Calculations on a (10-1)-oriented surface of triclinic Hf15SiO32 [P1] with r2SCAN+rVV10 yield a surface energy per unit area of 1.6 J/m^2.
With HSE, we obtain for orthorhombic CoSr4SbO8 [Cmmm] a calculated energy band gap of 3.1 eV.
Calculations on orthorhombic ScZnRbTe3 [Cmcm] with r2SCAN+rVV10 yield a heat of formation of -1.2 eV/atom.
Calculations on Rb3AuPb4 [Pmmn] with HSE yield a calculated energy band gap of 0.7 eV.
With HSE06+D3, we obtain for orthorhombic AlGaSeS2 [Cmc21] a heat of formation of -1.0 eV/atom.
With revTPSS, we obtain for tetragonal Ga5V2 [P4/mbm] an average volume per atom of 15 Å³/atom. In the lab, Ga5V2 (P4/mbm) shows a volume of 15.47 Å³/atom (diffraction).
With r2SCAN+rVV10, we obtain for a (11-20)-oriented surface of trigonal CdAgNaS2 [P3m1] an ionization potential of 5.3 eV.
With diffusion Monte Carlo on cohesion (with LDA's fixed nodes, against r2SCAN), we obtain for K2BaF4 [I41/amd] a diffusion Monte Carlo correction to the cohesive energy of -0.06 eV/atom.
With the RPA on formation and cohesion (on r2SCAN's orbitals), we obtain for tetragonal AlTi4Si7 [I-4m2] (remark: from hcp Ti) an E_f (RPA) of -0.49 eV/atom.
With r²SCAN, we obtain for tetragonal Co2ZrSi2 [I4/mmm] a crystallographic density Dx of 6.63 g/cm^3, an energy above the lowest-energy combination of other phases of -51 meV atom⁻¹, an E_coh per atom of 5.64 eV/atom and a density of states at the Fermi energy of 0.41 per eV per atom.
With r²SCAN, we obtain for a (02-23)-oriented surface of trigonal Al3Mn4V2 [P-3m1] a surface energy per unit area of 1.9 J/m^2.
With AFQMC on cohesion (against r2SCAN), we obtain for tetragonal BeCaSi2As4 [I-4] an AFQMC correction to the cohesive energy of -0.02 eV/atom.
With r2SCAN+DMFT at 600 K, paramagnetic, we obtain for tetragonal Mn2Ca3O7 [I4/mmm] a largest instantaneous local magnetic moment along one axis from DMFT of 3.05 μB, a DMFT long-time local moment along one axis in the paramagnetic state, maximum over sites of 2.85 μB and a PM-state E_gap (DMFT) of 2.1 eV. As measured, Mn2Ca3O7 (Cmc21) has a band gap of 1.29 eV (polycrystal, 295 K, diffuse reflectance).
With r2SCAN+U, we obtain for monoclinic Sr2VO9P2 [Cc] (remark: the magnetic order is undecided) a largest atomic magnetic moment of 0.75 μB, a volume magnetization μ0M of 0.07 T and an energetic preference for ferromagnetism over the lowest-lying alternative ordering of 0.0 meV per magnetic atom.
With r²SCAN, we obtain for tetragonal Ni6MnAs [P4/mmm] a net spin moment of 0.9 μB/atom.
Calculations on 3R-ScAgO2 with r2SCAN+rVV10 yield a crystallographic density Dx of 5.63 g/cm^3, an energy above the lowest-energy combination of other phases of -24 meV atom⁻¹ and an E_coh per atom of 5.80 eV/atom.
Calculations on Co2FeSi [Fm-3m] with OFR2 yield a heat of formation of -0.4 eV/atom. Experimentally, Co2FeSi (Fm-3m) has a formation enthalpy of -154 kJ/mol (powder, 298 K, high-temperature direct synthesis calorimetry).
With r²SCAN, we obtain for tetragonal Sc2Cu2Sr3O5S2 [I4/mmm] an average volume per atom of 15 Å³/atom. In the lab, it shows a volume of 15.42 Å³/atom (diffraction).
Calculations on monoclinic ZrSrSi2O7 [P21/c] with r²SCAN yield a calculated energy band gap of 5.5 eV.
Calculations on tetragonal AlReFe2 [P4/mmm] with r²SCAN yield a largest atomic magnetic moment of 2.47 μB, a volume magnetization μ0M of 0.00 T, an abs(P(EF)) of 0.00 % and an energetic preference for ferromagnetism over the lowest-lying alternative ordering of -330 meV per magnetic atom.
Calculations on orthorhombic GaInBa2O5 [Imma] with r²SCAN yield a bulk modulus K of 111 GPa.
Calculations on monoclinic Ag2TeS3 [Cc] with r2SCAN+rVV10 yield a decomposition energy for release of solid S of 0.09 eV per S atom and a weight loss as sulfur in the first decomposition step of 21.9 %.
With a photovoltaic cell's simulation (drift-diffusion, with G0W0's gap and AMSET on r2SCAN's bands), we obtain for MgGeAsP [I212121] (light: 520, lifetime: 1, gap: G0W0, bands: semilocal) a monochromatic cell efficiency η at 520 nm of 43.4 %, an open-circuit voltage (VOC) at a laser wavelength of 520 nm of 1.60 V, a zero-bias spectral responsivity (SR) at a laser wavelength of 520 nm of 333 mA/W and a fill factor under 520 nm laser illumination of 81 %.
Calculations on hexagonal Ni3Mo2Ge [P63/mmc] with r²SCAN yield a bulk modulus K of 248 GPa.